Simulation summary

vdW-DF3-opt2 run on SiP (C2/m) finished: average volume per atom = 20.1 Å3/atom; vs experimental value: SiP (Cmc21): volume = 20.64 Å³/atom (293 K, diffraction)
DFT (r2SCAN) run on LaZn (Imma) finished: calculated density = 6.731 g/cm³, mean nearest-neighbor separation = 2.886 Å, a-axis length = 3.735 Å, b = 5.064 Å, unit-cell edge length c = 10.66 Å, average distance from the Zn site to its 2 nearest neighbors = 2.555 Å
SevenNet-l3i5 (machine-learned potential) run on antiperovskite Co4N, under biaxial strain of +0.8% in the (001) plane finished: lowest ω_opt(Γ) (< 0 if imaginary) = 87.96 cm^-1
TASK run on AlCaGeH (P3m1) finished: calculated E_gap = 1.28 eV
hybrid DFT (HSE06) run on GaAl2InP2Sb2 (Pm) finished: calculated E_gap = 0.83 eV
rSCAN run on TaCo2Sb2 (P-3m1) finished: density of states within about 0.2 eV of the Fermi energy = 0.602 states/eV per atom
DFT (PBEsol) run on MgLa2TiO6 (C2/m) finished: elastic-constant Debye temperature TD = 530.9 K
DFT (PBEsol) run on MgCN2 (R-3m), applied [11-20]–[1-100] shear of +0.75% (remark: without LO-TO splitting) finished: ω_max(Γ) = 2118 cm^-1